Computed values

Crystal	Space group	System	Method	Remark	Theoretical lowest direct bandgap [eV]	measured
tetragonal BaO3Zr	P4mm, No. 99	in the PbZrO3 lattice	HSE06@PBE	-	5.227	unstrained BaO3Zr (cubic perovskite, Pm-3m): smallest direct gap = 5.3 eV (Γ-Γ)
hexagonal CdFHO	P6_3mc, No. 186	-	GW (G0W0@PBE)	-	4.230	-
monoclinic LuO8Ta2Y	P2, No. 3	-	DFT (PBE)	-	4.340	-
sinoite (N2OSi2)	-	uniaxial [001] strain of +1%	HSE06@PBE	-	6.325	-
MgCdGe2O4	P4mm	-	r2SCAN+rVV10	-	2.243	-
rock-salt BaS	-	-	HSE06 hybrid DFT	-	3.322	smallest direct gap = 3.94 eV (NaCl type, single crystal, 2 K, direct gap at X point)
CdO	P42/mnm	-	r2SCAN meta-GGA	-	0.170	CdO (rocksalt, Fm-3m): smallest direct gap = 2.3 eV (optical band gap)
rhombohedral GaO4TlZn	R3m, No. 160	-	DFT (PBEsol)	-	0.391	-
trigonal LuO3Y	P3m1, No. 156	-	GW (G0W0@PBE)	doubtful: the result may have an error that comes from the set-up or the analysis	4.446	-
monoclinic Ge4S2SeTe	Pm, No. 6	-1% (001) biaxial strain	DFT (PBE)	-	0.709	-
trigonal GeSe4Sn	P-3m1, No. 164	uniaxial [0001] strain of +1.2%	r2SCAN+D3(BJ)	-	0.679	-
4H-CSi	-	+1.2% (0001) biaxial strain	HSE06@PBE	-	4.421	unstrained CSi (cubic, F-43m): smallest direct gap = 6.0 eV (300 K)
orthorhombic GeO4Si	Cmmm, No. 65	biaxially strained by +2% in the (100) plane, cell otherwise fixed	HSE06@PBE	-	4.370	-
monoclinic In3Li5O4	Pm, No. 6	-	DFT (PBE)	-	0.878	-
monoclinic AsGaInP	Cm, No. 8	-	HSE06@PBE	-	0.778	-
tetragonal CsF6ScTl2	I4/m, No. 87	at 2 GPa	LAK	-	4.441	-
orthorhombic HgS2Se2Zn3	Amm2, No. 38	-1% (010) biaxial strain	DFT (PBEsol)	-	0.687	-
rutile HfO2	-	ε = +3% along [110], all other strain components zero	DFT (PBEsol)	-	3.777	unstrained HfO2 (monoclinic, P21/c): smallest direct gap = 5.61 eV (powder, 300 K, diffuse reflectance)
trigonal HgS6Te2Zn7	P3m1, No. 156	-	DFT (PBEsol)	doubtful: the gap is so narrow that the bands may be crossed or inverted	0.017	-
monoclinic AsGa2P	Cm, No. 8	-	rSCAN	-	1.534	GaP0.5As0.5 (alloy, F-43m): smallest direct gap = 2.04 eV (polycrystal, 1e+17 carriers per cm³, 300 K, electroreflectance)
orthorhombic HfO6Sr2Zr	Pmm2, No. 25	at 6 GPa	PBE0@PBE	-	6.458	-
monoclinic Ga3InO6	Cm, No. 8	at 5 GPa	WC	-	1.904	In0.5Ga1.5O3 (alloy, monoclinic beta-Ga2O3 type (dominant), C2/m): band gap = 4.55 eV (film)
B1 INa	-	-	GW (G0W0@PBE)	-	5.554	band gap = 5.9 eV (rock salt, mostly low-temperature values)
Te2W	-	2D sheet, isotropic in-plane strain of +1.5%	HSE06@PBE	doubtful: the step to a band edge, which was taken from another method's bands, may not hold here	1.431	-
Ga3AlN4	Pmc21	+3% uniaxial strain along [100]	DFT (PBE)	-	2.112	Ga3AlN4 (alloy, P63mc): band gap = 3.95 eV (film, 106 nm, 300 K, spectroscopic ellipsometry)
Bi2SeTe2	-	sheet	HSE06 hybrid DFT	-	1.704	-
orthorhombic AlB2Sb3	Imm2, No. 44	-	DFT (PBE)	-	0.488	-
LaNbO4	I41/a	+1.5% biaxial strain in the (001) plane, other dimensions held	HSE06 hybrid DFT	-	5.714	unstrained LaNbO4 (monoclinic fergusonite, C2/c): band gap = 4.35 eV (powder, UV-vis diffuse reflectance)
monoclinic Bi4OSe4Te	Cm, No. 8	-	HSE06 hybrid DFT	-	0.562	-
orthorhombic tridymite (SiO2)	C2221	-	DFT (PBE)	-	5.537	SiO2 (P42/mnm): optical gap = 8.75 eV (single crystal, 290 K, optical absorption threshold)
trigonal Ge2Sc2Te5	P-3m1, No. 164	+2.4% (0001) biaxial strain	DFT (PBE)	-	0.753	-
trigonal CaO8Sc2Si2	P-3c1, No. 165	-	PBEsol0	-	6.984	-